First-principles data

Calculations on Zn4BeS5 (space group I-4m2) with DFT-HSE06 yield a calculated smallest direct band-gap energy Eg,dir of 3.67 eV, a density of 3.81 g/cm3 and a decomposition energy (negative if stable) of 27 meV atom⁻¹. With DFT-r2SCAN, we obtain for Sc11Ge10 (space group I4/mmm, #139) a density of 5.02 g/cm3, a decomposition energy (negative if stable) of 17 meV atom⁻¹, a cohesive energy of 4.85 eV/atom and a DOS at the Fermi level of 0.51 per eV per atom. With r2SCAN+U, we obtain for MgFeGaO4 (space group Imma, #74) a cell volume per atom of 10.6 A^3/atom. With HSE06, on the structure from r2SCAN+U, we obtain for Y3VO6 (space group R-3, #148) an optical permittivity ε_opt of 3.81. Calculations on a CsSn6Te8(11-21) slab (space group P-3, #147) with r2SCAN+rVV10 yield a γ_surf of 0.31 J/m². With r2SCAN+rVV10, we obtain for ordered HgSe0.25S0.75 (space group P3221, #154) a magnetization M of 0.00 μ_B/atom. Calculations on Ba2CaC6O6N6 (space group R-3, #148) with Meep, on r2SCAN with the gap of HSE06 yield a WGP extinction ratio at 193 nm of 35.4 dB and a TM transmittance of the wire-grid polarizer at 193 nm of 20 %. Calculations on α-Ta3P with DFT-r2SCAN yield a spectral width of the hyperbolic region of 0.00 eV, a C* of 2, a L* of 78, an a* value of 0.00, a colour coordinate b* of 2.4 and a minimum plasma energy over polarizations of 2.19 eV. With Boltzmann equation in r2SCAN, with S's mass set to 43.1, we obtain for PdS (space group P42/mmc, #131) (temperature: 300, mass of: S, mass: 43.1) a mean relative phonon linewidth at 300 K (BTE, r2SCAN, one element's mass changed) of 0.41 %, a share of κ_lat due to interband phonon tunnelling at 300 K (r2SCAN, Boltzmann equation, mass substitution on one element) of 0.19 %, a relative weight of four-phonon processes in the scattering of heat-conducting phonons at 300 K after changing the mass of one atomic species (r2SCAN Boltzmann transport) of 11.2 % and a mean free path Λ50 at which the normalized cumulative κ_lat reaches 0.5 (r²SCAN BTE, one element's mass modified, T = 300 K) of 122.2 nm. With DFT-r2SCAN, we obtain for CoCu3Al4 (space group P4/mmm, #123) a shear modulus of 72 GPa and a Young's modulus of elasticity of 186 GPa. With r2SCAN+rVV10, we obtain for HfSb2 (space group Pnnm, #58) (spin-unpolarized) a cell volume per atom of 24.0 A^3/atom. In experiments on HfSb2 (Pnnm), the volume is 24.00 Å³/atom (diffraction). With anisotropic Eliashberg theory in r2SCAN, we obtain for Hf3ZrO (space group C2/m, #12) a Tc within anisotropic Migdal-Eliashberg theory at the r2SCAN level of 0.0 K. Calculations on Cu3Mo2O9 (space group Pnma) with r2SCAN+U yield a ΔEf of -1.44 eV/atom. With DFT-r2SCAN, we obtain for Cr3MnGa2 (space group P4mm, #99) (remark: the magnetic order is undecided) a magnetization M of 0.09 μ_B/atom. Calculations on Sc4OsCl4 (space group C2/c, #15) with r2SCAN with the gap of HSE06, with independent particles yield an extinction coefficient k of the film at 193 nm of 0.90 and a film refractive index at 193 nm of 1.68. With DFT-r2SCAN, we obtain for a Tb3GaC(2 1 0) slab (space group Pm-3m, #221) a γ_surf of 1.35 J/m².